[rVV10] FePS3 (C2/m) (remark: not the ground state): D_calc = 3.105 g/cc, average nearest-neighbor distance ⟨dNN⟩ = 2.134 Å, unit cell dimension a = 5.929 Å, lattice parameter b = 10.44 Å, c lattice constant = 6.623 Å, angle β between the conventional lattice vectors a and c = 107.2 deg [experiment: density 3.1 g/cm³ (X-ray density, X-ray diffraction), a = 5.943, b = 10.299, c = 6.716 Å (ambient monoclinic (HP 0), 300 K, synchrotron powder XRD, on the paper's own axes)]
[GGA-PBEsol] Zr2Fe4SnC (P4/mmm): D_calc = 8.649 g/cc, average nearest-neighbor distance ⟨dNN⟩ = 2.524 Å, unit cell dimension a = 4.160 Å, c lattice constant = 5.952 Å, average first-shell bond length around the Zr site = 2.667 Å
[GGA-PBE] ordered Sc0.8Al0.2N (I4/mmm): D_calc = 4.186 g/cc, average nearest-neighbor distance ⟨dNN⟩ = 2.149 Å, unit cell dimension a = 3.154 Å, c lattice constant = 22.08 Å, mean Al-site bond distance (CN = 6) = 2.179 Å
[GGA-PBE] Si2GeSb4 (P21/m): D_calc = 4.417 g/cc, average nearest-neighbor distance ⟨dNN⟩ = 2.666 Å, unit cell dimension a = 11.03 Å, lattice parameter b = 4.114 Å, c lattice constant = 11.12 Å, angle β between the conventional lattice vectors a and c = 113.3 deg
[GGA-PBEsol] YFeS3 (Pm-3m): D_calc = 4.503 g/cc, average nearest-neighbor distance ⟨dNN⟩ = 2.416 Å, unit cell dimension a = 4.462 Å, mean Fe-site bond distance (CN = 6) = 2.231 Å
[GGA-PBEsol] BaTaO3 (Pm-3m): D_calc = 9.003 g/cc, average nearest-neighbor distance ⟨dNN⟩ = 2.205 Å, unit cell dimension a = 4.073 Å, mean Ta-site bond distance (CN = 6) = 2.036 Å
[GGA-PBE] In (I4/mmm): D_calc = 6.931 g/cc, average nearest-neighbor distance ⟨dNN⟩ = 3.356 Å, unit cell dimension a = 3.462 Å, c lattice constant = 4.591 Å, shortest In–X distance (X any atom) = 3.356 Å [experiment: density 7.31 g/cm³ (face-centred tetragonal, 293 K), a = 4.598 Å (tetragonal, 298 K, face-centred cell)]
[GGA-PBEsol] L10 PtFe (P4/mmm) (remark: not the ground state): D_calc = 15.65 g/cc, average nearest-neighbor distance ⟨dNN⟩ = 2.642 Å, unit cell dimension a = 2.701 Å, c lattice constant = 3.651 Å, mean Fe-site bond distance (CN = 12) = 2.662 Å [experiment: a = 2.719, c = 3.722 Å (ordered FePt, small tetragonal cell); PtFe (tetraferroplatinum, tetragonal, P4/mmm): density 15.16 g/cm³]
[GGA-PBE] CoPdMn (I4mm) (remark: not the ground state): D_calc = 9.002 g/cc, average nearest-neighbor distance ⟨dNN⟩ = 2.589 Å, unit cell dimension a = 2.729 Å, c lattice constant = 10.91 Å, mean Mn-site bond distance (CN = 12) = 2.684 Å
[GGA-PBE] Zn3O2Se (Imm2): D_calc = 5.550 g/cc, average nearest-neighbor distance ⟨dNN⟩ = 2.081 Å, unit cell dimension a = 3.539 Å, lattice parameter b = 10.62 Å, c lattice constant = 4.889 Å, mean Se-site bond distance (CN = 4) = 2.442 Å
[r²SCAN+D3(BJ)] MoO2 (I41/amd): D_calc = 5.500 g/cc, average nearest-neighbor distance ⟨dNN⟩ = 2.006 Å, unit cell dimension a = 3.902 Å, c lattice constant = 10.15 Å, shortest Mo–X distance (X any atom) = 2.006 Å [experiment: MoO2 (P21/c): density 6470 kg/m³ (298 K)]
[GGA-PBE] V2PBr (Amm2), external pressure of 2.5 GPa: D_calc = 4.739 g/cc, average nearest-neighbor distance ⟨dNN⟩ = 2.391 Å, distance from phosphorus to the closest atom in its first coordination shell = 2.328 Å, maximum first-shell P–neighbour separation r_max = 2.429 Å, dilatation ΔV/V = 3.203 %
[GGA-PBEsol] CoNiSi (F-43m): D_calc = 6.539 g/cc, average nearest-neighbor distance ⟨dNN⟩ = 2.291 Å, unit cell dimension a = 5.290 Å, mean Co-site bond distance (CN = 4) = 2.291 Å
[GGA-PBEsol] L12 Ni3Fe (Pm-3m), +1.6% biaxial strain parallel to (110): D_calc = 8.893 g/cc, average nearest-neighbor distance ⟨dNN⟩ = 2.440 Å, distance from iron to the closest atom in its first coordination shell = 2.440 Å, maximum first-shell Fe–neighbour separation r_max = 2.505 Å, lattice strain Δd/d0 of the (110) planes = -1.014 %
[GGA-PBEsol] CuHf (Pm-3m): D_calc = 12.31 g/cc, average nearest-neighbor distance ⟨dNN⟩ = 2.768 Å, unit cell dimension a = 3.196 Å, mean Hf-site bond distance (CN = 8) = 2.768 Å
[LDA] NaBaZrNbO6 (F-43m): D_calc = 5.519 g/cc, average nearest-neighbor distance ⟨dNN⟩ = 2.162 Å, unit cell dimension a = 8.093 Å, mean Ba-site bond distance (CN = 12) = 2.862 Å
[GGA-PBEsol] RbHg2AsSe (I-4m2): D_calc = 6.328 g/cc, unit cell dimension a = 4.713 Å, mean Hg-site bond distance (CN = 3) = 2.626 Å
[GGA-PBEsol] Pb3HfSn2O9 (Cmmm): D_calc = 9.577 g/cc, average nearest-neighbor distance ⟨dNN⟩ = 2.178 Å, unit cell dimension a = 5.767 Å, lattice parameter b = 17.33 Å, c lattice constant = 4.098 Å, mean Sn-site bond distance (CN = 6) = 2.042 Å
[r²SCAN] A15 Nb3Ge (Pm-3n), +1% biaxial strain parallel to (110): D_calc = 8.502 g/cc, average nearest-neighbor distance ⟨dNN⟩ = 2.627 Å, distance from niobium to the closest atom in its first coordination shell = 2.524 Å, maximum first-shell Nb–neighbour separation r_max = 3.195 Å, lattice strain Δd/d0 of the (110) planes = -1.129 % [experiment: unstrained Nb3Ge (β-W type, Pm-3n): density 8.47 g/cm³ (X-ray density)]
[r²SCAN] TaNbBi2 (Cm): D_calc = 12.51 g/cc, average nearest-neighbor distance ⟨dNN⟩ = 2.870 Å, unit cell dimension a = 13.15 Å, lattice parameter b = 3.820 Å, c lattice constant = 7.642 Å, angle β between the conventional lattice vectors a and c = 107.0 deg
[GGA-PBE] Ba3HfZr2O9 (P4/mmm): D_calc = 6.732 g/cc, average nearest-neighbor distance ⟨dNN⟩ = 2.283 Å, unit cell dimension a = 4.224 Å, c lattice constant = 12.68 Å, mean Zr-site bond distance (CN = 6) = 2.115 Å
[GGA-PBE] TaAlN2 (P-3m1): D_calc = 9.995 g/cc, average nearest-neighbor distance ⟨dNN⟩ = 2.098 Å, unit cell dimension a = 2.901 Å, c lattice constant = 5.378 Å, mean Al-site bond distance (CN = 6) = 2.044 Å
[GGA-PBE] PbSnO3 (R3m): D_calc = 8.614 g/cc, average nearest-neighbor distance ⟨dNN⟩ = 2.137 Å, unit cell dimension a = 5.865 Å, c lattice constant = 7.258 Å, mean Sn-site bond distance (CN = 6) = 2.092 Å [experiment: PbSnO3 (phase not stated): density 8.1 g/cm³]
[GGA-PBEsol] NbWAl (P-6m2): D_calc = 10.23 g/cc, average nearest-neighbor distance ⟨dNN⟩ = 2.667 Å, unit cell dimension a = 4.598 Å, c lattice constant = 2.691 Å, mean Nb-site bond distance (CN = 11) = 2.837 Å